Computed values

| compound | space group | system | method | result | experiment |
|---|---|---|---|---|---|
| CaV2O6 | C2/m | - | LDA | computed minimum direct energy gap 2.543 eV | - |
| Pb6CdSTe6 | R3m | - | TM | computed minimum direct energy gap 0.745 eV | - |
| C6H11NSe5 | P1 | - | HSE06+D3 | computed minimum direct energy gap 2.442 eV | - |
| C7H8N2O2 | P-1 | - | rVV10 | computed minimum direct energy gap 2.584 eV | - |
| Mg3ZnPb2S4Se2 | P1 | +1.5% biaxial strain in the (001) plane | HSE06 | computed minimum direct energy gap 2.837 eV; total energy per atom referenced to zero strain 1.837 meV/atom; average in-plane stress (σ_xx + σ_yy)/2 (tensile > 0) 0.786 GPa | - |
| LaGaH4F2 | I4/mmm | - | B3PW91 | computed minimum direct energy gap 4.212 eV | - |
| Ba3HfMn2O9 | P3m1 | - | SCAN0 | computed minimum direct energy gap 3.872 eV; max. atomic spin moment m_s 2.889 μ_B | - |
| In2Se5 | Cc | -3% uniaxial strain along [100] | HSE06+D3(BJ) | computed minimum direct energy gap 2.118 eV | - |
| Li2NbVSe4 | P-6m2 | - | HSE06 | computed minimum direct energy gap 0.645 eV; hole effective mass (harmonic mean over directions) 0.903 m_e | - |
| C2H6N4Se2 | P21/c | at 3 GPa | LDA | computed minimum direct energy gap 1.096 eV | - |
| BeCd3SeTe3 | Cm | - | HSE06 | computed minimum direct energy gap 1.640 eV | - |
| ScCuP2Se6 | P-31c | - | r2SCAN+D3(BJ) | computed minimum direct energy gap 1.084 eV | - |
| Mg4Ge3Se5Te2 | R3m | -2% biaxial strain in the (0001) plane | HSE06 | computed minimum direct energy gap 1.500 eV; total energy per atom referenced to zero strain 7.071 meV/atom; average in-plane stress (σ_xx + σ_yy)/2 (tensile > 0) -2.530 GPa | - |
| SrCdS2O8 | R-3 | - | r2SCAN+rVV10 | computed minimum direct energy gap 5.376 eV | - |
| Y2GaAlN4 | C2/m | - | TASK | computed minimum direct energy gap 2.678 eV | - |
| Li2BaGeO4 | I-42m | - | r2SCAN | computed minimum direct energy gap 4.626 eV | - |
| Rb4AgH5 | R-3m | on the lattice of Rb4KH5 | PBEsol+D3 | computed minimum direct energy gap 1.321 eV | - |
| SnSi4O9 | C2 | - | r2SCAN | computed minimum direct energy gap 3.779 eV | - |
| CO2 | R-3c | at 3 GPa | LDA | computed minimum direct energy gap 6.735 eV | - |
| In3GaTe2Se2 | R3m | - | HSE06+D3 | computed minimum direct energy gap 0.627 eV | - |
| GeCl4 | C2/c | - | HSE06+D3 | computed minimum direct energy gap 5.888 eV | - |
| BaCaAl4Se4Te4 | C222 | +1.5% uniaxial strain along [010], other dimensions held | AM05 | computed minimum direct energy gap 2.663 eV | - |
| GaPO4 | I4_1/a | at 6 GPa | r2SCAN | computed minimum direct energy gap 5.068 eV | GaPO4 (P3121) at ambient pressure: band gap = 7.1 eV |
| In2GaBN4 | Amm2 | - | r2SCAN | computed minimum direct energy gap 0.640 eV | - |